First-principles data

| formula | symmetry | expt. | method | remark | result |
|---|---|---|---|---|---|
| orthoferrite YbFeO3 | - | volume 11.01 Å³/atom (diffraction) | r2SCAN+D4 | - | V/N 10.9 Å3/atom |
| diamond-cubic Ge | - | a = 5.657 Å (diamond cubic (cF8-C), secondary phase in Er-Li-Ge alloy, powder X-ray diffraction) | vdW-DF-cx | - | a 5.680 Å |
| orthorhombic K3SbS4 | - | - | r2SCAN+D4 | the highest of several in any direction | LO(Γ) frequency 389 1/cm |
| Ta2AlC MAX phase | P6_3/mmc | - | vdW-DF-cx | - | V/N 14.2 Å3/atom |